Computed values

Crystal, Space group, Case, Functional, Remark, Highest zone-center phonon frequency [cm-1], experimental value
TaNi₆Sn, P4/mmm, "biaxially strained by +2% in the (110) plane, cell otherwise fixed", r2SCAN, without LO-TO splitting, 239, -
InAl3Sb4, P-43m, at 1 GPa, r2SCAN, without LO-TO splitting, 332, -
ordered AlP₀.₅As₀.₂₅Sb₀.₂₅, Pmm2, at 2 GPa, r2SCAN, without LO-TO splitting, 418, -
TiMo₇, P4/mmm, -, r2SCAN, without LO-TO splitting, 300, -
AgCuAl₂O₄, P6̄m2, -, PBEsol, without LO-TO splitting, 811, -
CdBe₃Te₄, R3m, -, PBEsol, without LO-TO splitting, 498, -
AgAuTe₂, P3m1, -, SevenNet-l3i5 (machine-learned potential), without LO-TO splitting, 152, -
NiAs-type SnCu, -, "biaxially strained by +2% in the (0001) plane, cell otherwise fixed", HISS, without LO-TO splitting, 224, -
BaPtInSn₂, Imm2, -1.6% (001) biaxial strain, PBEsol, without LO-TO splitting, 182, -
Ba₃GeSn₂O₉, P3̄m1, with the lattice vectors of Ba₃PbSn₂O₉, SevenNet-0 (machine-learned potential), without LO-TO splitting, 595, -
BaGa₂O₄, I4₁/a, -, HSE06, without LO-TO splitting, 677, -
stannite Cu₂CdSnTe₄, -, -, r2SCAN, without LO-TO splitting, 187, "highest zone-centre phonon 196 cm⁻¹ (powder, Raman)"
ordered Mg₀.₂₅Cd₀.₂₅Zn₀.₅S, Amm2, -, r2SCAN, without LO-TO splitting, 348, -
zincblende CdSe, F4̄3m, uniaxially strained by +3% along [110], HSE06, without LO-TO splitting, 162, "unstrained CdSe (zincblende, F-43m): zone-centre TO phonon 169 cm⁻¹ (300 K)"
ordered Al₁.₅Ga₀.₅SbBi, Fmm2, uniaxially strained by -3% along [010], HSE06, without LO-TO splitting, 331, -
cubic antiperovskite Ca₃NSb, -, -, PBEsol, without LO-TO splitting, 317, -
CuAuSn, I4/mmm, "biaxially strained by +1.5% in the (001) plane, cell otherwise fixed", PET-OMAD-S (machine-learned potential), without LO-TO splitting, 171, -
Ru₄PtAl₅, P4/mmm, with the lattice vectors of Co₄PtAl₅, HSE06, without LO-TO splitting, 426, -
B2 CoAl, Pm-3m, -, HSE03, without LO-TO splitting, 340, -
Ni4N, Pm-3m, +1.2% biaxial strain in the (001) plane, CHGNet 0.3.0 (machine-learned potential), without LO-TO splitting, 461, -
CaLaCeZn, I4/mmm, -, PBEsol, without LO-TO splitting, 160, -
ordered In₀.₅Al₀.₅P₀.₅As₀.₅, P3m1, applied [11̄00]–[0001] shear of +4.5%, r2SCAN, without LO-TO splitting, 431, -
ordered BeSn₀.₅Ge₀.₅As₂, I4̄, "biaxially strained by +2% in the (001) plane, cell otherwise fixed", PET-OMat-S (machine-learned potential), without LO-TO splitting, 502, -
MgGe3S2Se2, R-3m, -, r2SCAN, without LO-TO splitting, 270, -